Cd4TeSe2S (I-42m) was studied in r²SCAN+rVV10, where its shear modulus equals 15 GPa and its Young's modulus equals 40 GPa.
Hf3ZrO8 (I-42m) was studied in HSE06, where its theoretical least direct gap equals 6.16 eV.
Within r²SCAN+rVV10, La4ON2 (R-3m) (nonmagnetic calculation) is found to have a formation energy of -1.8 eV per atom.
Within r²SCAN+rVV10, from the elastic constants, Cu2CdSnTe4 (I-42m) is found to have a longitudinal sound speed of a polycrystal of 3.61 km/s, a shear sound speed of a polycrystal of 1.83 km/s and a Debye temperature from the elastic constants of 195 K.
Mg24Zn7TiTe32 (P-43m) was studied in r²SCAN+rVV10, where its volume equals 32 Å³ per atom.
InAl8 (I4/mmm) was studied in r²SCAN, where its formation energy equals 0.1 eV per atom.
As measured, Y3GaO6 (Cmc21) has a band gap of 5.49 eV (powder, UV-visible absorption). Y3GaO6 (Cmc21) was studied in an optimally tuned hybrid with spin-orbit coupling, where its theoretical band gap equals 6.3 eV.
The (01-15) surface of Li4Mg (R-3m) was studied in r²SCAN, where its surface energy equals 0.6 J/m².
Within HSE06, NaCoPO4 (Pnma) is found to have a theoretical band gap of 4.9 eV.
Within r²SCAN, ZrTa3C4 (Pm-3m) is found to have a shear modulus of 222 GPa and a Young's modulus of 537 GPa.
Experiment gives Mg3V2O8 (Cmce) a static permittivity of 9.59 (polycrystal, microwave measurement at 13.69 GHz). Within r²SCAN, Mg3V2O8 (Cmce) is found to have a static dielectric constant of 9.
Within r²SCAN, CsRh2P2 (I4/mmm) is found to have a shear modulus of 41 GPa and a Young's modulus of 100 GPa.
Ba5Cr5O14 (P-3m1) was studied in HSE06, where its theoretical least direct gap equals 0.57 eV.
The (211) surface of Sc2Ni2In (P4/mbm) (nonmagnetic calculation) was studied in r²SCAN, where its work function equals 3.8 eV.
SmRhZn (Pnma) was studied in r²SCAN, where its density equals 9.12 g/cm³, its energy above competing phases equals -28 meV/atom and its states at Fermi level equals 0.46 per eV per atom.
Ga3Ti9N6H (P-31m) (nonmagnetic calculation) was studied in r²SCAN, where its formation energy equals -1.4 eV per atom.